When unstrained Ba3SrNb2O9 (P63/mmc) is measured, the volume is 16.33 Å³/atom (diffraction).
Task: estimate the SevenNet-0 (machine-learned potential) result for Ba3SrNb2O9 (P-3m1) (-4.5% biaxial strain in the (10-10) plane).
Answer: V/N 16 Å³ per atom